First-principles data

Crystal & Space group & Case & measured & Functional & Atomic volume [A^3/atom] \\
\hline
rock-salt lead(II) selenide & Fm-3m & at a pressure of 1 GPa & PbSe (Fm-3m) at ambient pressure: volume = 28.45 Å³/atom (120 K, diffraction) & r2SCAN & 28.9 \\
ordered Ba0.5Sr0.5HfO3 & P4/mmm & +1.5% equibiaxial strain in (001) & - & PET-MAD-S 1.6+D3(BJ) (machine-learned potential) & 14.5 \\
ZnLaSb2 & P4/nmm & - & - & PBEsol & 25.1 \\
fluorite cadmium(II) fluoride & Fm-3m & - & volume = 13.03 Å³/atom (diffraction) & PBE & 13.8 \\
ZrNb2MoN4 & Cm & +1% biaxial strain in the (100) plane & - & PET-OMat-S (machine-learned potential) & 11.3 \\
Al2InP3 & P3m1 & - & - & PBEsol & 22.0 \\
BSb & P-6m2 & - & - & rev-vdW-DF2 & 22.9 \\
TiNbCl6 & Fm-3m & at 1 GPa & - & LDA & 25.8 \\
baddeleyite-type hafnia & - & -2.4% equibiaxial strain in (001) & unstrained HfO2 (P21/c): volume = 11.53 Å³/atom (diffraction) & PBEsol & 11.0 \\
Zn6CdSe3Te4 & R3m & +2% equibiaxial strain in (0001) & - & r2SCAN & 27.6 \\
ordered CdS0.5Se0.5 & P3m1 & - & - & PBE+D3(BJ) & 26.9 \\
GaInO3 & R-3 & +1.6% equibiaxial strain in (0001) & unstrained GaInO3 (P63/mmc): volume = 11.42 Å³/atom (diffraction) & PBEsol & 11.4 \\